First-principles data

GLLB-SC gives MgZn2S2Se [P3m1, #156] a hole effective mass mh* harmonically averaged over directions of 0.401 m0. PBEsol gives a slab model of the (100) surface of LaFeSi (approximately 8 Å thick, indexed in the ordered unit cell, with Y on the outermost La sites) a vacuum work function of 3.3 eV. PET-OMat-S+D3(BJ) (machine-learned potential) gives W2Se3Te [Pmn21, #31] a ΔHf of -0.4 eV/atom. PBE predicts that the (001) surface plane of MnP-type IrSi [Pnma, #62] (film thickness 12.5 Å) has a vacuum work function of 4.8 eV. When IrSi (Pnma) is measured, the work function is 5.08 eV (photoemission in UHV). AM05 predicts that the (001) surface plane of FeTi2S4 [C2/m, #12] (film thickness 15.2 Å) (remark: doubtful: it includes the strain energy of another functional's geometry) has a surface formation energy of 1.6 J/m2. LDA gives In substituting for Si (4-fold site) in Ge3Si3N8 [Imm2, #44] (1 out of 6) a computed largest spacing between adjacent energy levels near the Fermi level of 2.204 eV and a computed E_LUMO − E_HOMO of 0.000 eV. PET-OMat-S (machine-learned potential) predicts that the (110) surface plane of B2 WMo (film thickness 8.9 Å) has a surface formation energy of 3.0 J/m2. PBE gives the (110) surface plane of V2WTi [Fm-3m, #225] (film thickness 6.5 Å) a computed band gap of 0.0 eV. PBE predicts that the (010) surface plane of orthorhombic PtGe (film thickness 5.6 Å) has a vacuum work function of 4.7 eV. r2SCAN predicts that a neutral vacant Hg site in LiHg3 [P63/mmc, #194] (24-site supercell) has an average outward displacement of the defect's nearest neighbors of -0.096 Å and a greatest distance moved by any host atom of 0.293 Å. r2SCAN gives Pt substituting for Pd (site 4 of 4) in Ba2Pd7Hg3O14 [C2/m, #12] (1 out of 7) (remark: doubtful: it includes the strain energy of another functional's geometry) a ΔE_sub of -0.2 eV. PBEsol gives the (10-10) surface of Ti2Ga [P63/mmc] (7.8 Å film) a vacuum work function of 3.9 eV. PBE+D4 gives BaSr2Cl6 [P-6, #174] a CBM effective mass of 0.56 m0. SevenNet-l3i5 (machine-learned potential) predicts that Fe2PtNi [Pmmm, #47] (remark: doubtful: it relaxed to a cell whose proportions differ from the given one's by over 8%) has a polycrystalline shear modulus in the Voigt-Reuss-Hill approximation of 68.40 GPa and a Young's modulus E in the Hill approximation of 180.8 GPa. SevenNet-l3i5 (machine-learned potential) predicts that In3Al2P2As3 [Cm] has a polycrystalline shear modulus in the Voigt-Reuss-Hill approximation of 30.94 GPa, a Young's modulus E in the Hill approximation of 78.94 GPa, a Poisson's ratio (Voigt–Reuss–Hill average) of 0.276, a theoretical Vickers hardness (Hv, empirical model) of 4.673 GPa, a polycrystalline longitudinal sound velocity of 4.769 km/s and a S-wave velocity of the polycrystalline material of 2.655 km/s. HSE06@PBE predicts that a 2D form of Sn4Se5S3 [Cm, #8] (2-layer stack) (remark: doubtful) has an electron affinity of 5.2 eV. WC predicts that the (11-20) surface plane of Li2HfF6 [P-31m, #162] (film thickness 7.5 Å) has an ionization energy of 7.4 eV. PBE predicts that a neutral vacant Ti site (site 1 of 2) in HfTi3O8 [Cmmm, #65] (24-site supercell) has a total spin magnetic moment of the cell of 3.974 μB and a largest local magnetic moment (spin contribution) of 0.438 μB. PBE gives a neutral vacant O site (site 2 of 12) in Li4Nb3Mn3Te2O16 [Cm, #8] (28-site supercell) (remark: not the ground state; doubtful: the moment doesn't fit the electron count, so bands are partly filled on this k-mesh) a total spin magnetic moment of the cell of 14.46 μB and a largest local magnetic moment (spin contribution) of 3.979 μB. AM05 gives the (010) surface plane of NaAlO2 [Pna21, #33] (film thickness 3.5 Å) an electron affinity of 2.5 eV. r2SCAN predicts that a neutral La vacancy in L12 LaPd3 [Pm-3m] (32-atom cell) (remark: doubtful) has a density of states N(E) averaged over approximately EF ± 0.4 eV of 0.398 states/eV per atom. PBEsol predicts that InGaP2 [Cm, #8] has a ΔHf of -0.3 eV/atom. PET-MAD-S 1.6 (machine-learned potential) gives hexagonal WSi2 a ΔHf of -0.2 eV/atom. In experiments on WSi2 (I4/mmm), the formation enthalpy is -22.4 kcal/mol (298 K). PBEsol predicts that a neutral vacant C site in calcite (CaCO3) (30-atom supercell, referenced to the pure elements) has an energy of formation of 6.7 eV.